We ran HSE06 on ordered Ga0.25Al0.75Se (I-42m) and found that its calculated electronic band gap is 0.00 eV. We ran PBEsol on YLaCl6 (P-6) (+3% biaxial strain in the (0001) plane, other dimensions held) and found that its calculated electronic band gap is 3.90 eV. We ran PBE on cinnabar-type HgTe (-0.5% biaxial strain in the (0001) plane) and found that its calculated electronic band gap is 0.61 eV. When unstrained HgTe (F-43m) is measured, the band gap is 0 eV (a semimetal, at an unstated temperature). We ran PBEsol on ordered CuIn0.5Ga0.5O2 (C2/m) and found that its calculated electronic band gap is 0.49 eV. We ran HSE06@PBE on InAuCs2Cl6 (Pmn2_1) (at 4 GPa) and found that its calculated electronic band gap is 2.18 eV. We ran revTPSS on Hf3SnPb2O9 (P-3m1) and found that its calculated electronic band gap is 2.13 eV. We ran HSE06@PBE on CsRbI8 (Pc) (+2% biaxial strain in the (001) plane) and found that its calculated electronic band gap is 2.61 eV. We ran HSE06@PBE on tetragonal SiS2 (I-42d) (+1.6% biaxial strain in the (001) plane) and found that its calculated electronic band gap is 4.42 eV. We ran PBE0@PBE on Al6Mg4O12S (I-43m) (on the lattice of Cd4Al6O12S) and found that its calculated electronic band gap is 5.00 eV. When wurtzite ZnO (P6_3mc) is calculated with PBE, the calculated electronic band gap is 0.72 eV. In experiments on it, the band gap is 3.35 eV (wurtzite, 300 K, direct). When periclase (MgO) is calculated with GW (G0W0@PBE), the calculated electronic band gap is 7.64 eV. Measurements on it find a band gap of 7.7 eV (rock salt). When NbVO5 (Pmn21) is calculated with r2SCAN, the calculated electronic band gap is 2.01 eV. When Cu5Mo (R-3c) (+3% biaxial strain in the (0001) plane) is calculated with r²SCAN+rVV10, the calculated electronic band gap is 0.00 eV. We ran optB88-vdW on SnCsClI2 (Pmmm) and found that its calculated electronic band gap is 1.70 eV. When spinel Zr3N4 is calculated with TPSS, the calculated electronic band gap is 0.65 eV. Measurements on Zr3N4 (cubic (c-Zr3N4), I-43d) find a band gap of 1.6 eV. We ran HSE06 on ordered Zr0.5Ti0.5SSe (P3m1) (-1.5% biaxial strain in the (0001) plane) (remark: doubtful: the step to a band edge, which was taken from another method's bands, may not hold here) and found that its calculated electronic band gap is 0.20 eV. We ran GFN1-xTB (tight binding) on MoW2NbSe8 (Imm2) (+1.5% biaxial strain in the (010) plane) and found that its calculated electronic band gap is 0.00 eV. We ran PBEsol on ordered Cd0.6Zn0.4O (R-3m) (on the lattice of Mg3Zn2O5) and found that its calculated electronic band gap is 0.40 eV. In the lab, Cd0.6Zn0.4O (alloy, Fm-3m) shows an optical gap of 3.0 eV (film, Transmission and reflection). We ran r2SCAN on ordered Ba0.5Sr0.5Sn0.75Si1.25 (Cm) (-1% biaxial strain in the (001) plane) and found that its calculated electronic band gap is 0.00 eV. When AlMnVC (P-3m1) (P3m1 order with 0% unlike pairs) is calculated with PBEsol, the calculated electronic band gap is 0.00 eV. When GaAl2Sb3 (P3m1) is calculated with PBEsol, the calculated electronic band gap is 0.48 eV. When ordered Ta0.5Nb0.5C (P-6) (at 5 GPa) is calculated with PBE, the calculated electronic band gap is 0.00 eV. When InNbO2S2 (P21) (-1.6% biaxial strain in the (001) plane) is calculated with PBE, the calculated electronic band gap is 1.51 eV. We ran HSE06@PBE on BaPSe3 (P2_1/c) (+0.8% uniaxial strain along [001]) and found that its calculated electronic band gap is 3.06 eV. We ran HSE06@PBE on ordered CdS0.5Se0.5 (P3m1) and found that its calculated electronic band gap is 1.39 eV. When BiLi3O4 (Pmn2_1) is calculated with HSEsol, the calculated electronic band gap is 2.82 eV. We ran PBEsol on Al4NiRhIr2 (P4mm) (+2.25% biaxial strain in the (001) plane, other dimensions held) and found that its calculated electronic band gap is 0.00 eV. When IrRuNa4O6 (C2) is calculated with HSE06@PBE, the calculated electronic band gap is 0.92 eV. When ordered In0.5Al0.5BN2 (P-4m2) is calculated with PBE, the calculated electronic band gap is 1.71 eV. When ZrVSiGe (Pmm2) is calculated with WC, the calculated electronic band gap is 0.00 eV. When Ti2GeO6 (C222) is calculated with HSE06, the calculated electronic band gap is 5.30 eV. When Co2PtNi (C2/m) (+3.6% biaxial strain in the (001) plane, other dimensions held) is calculated with PBE, the calculated electronic band gap is 0.00 eV.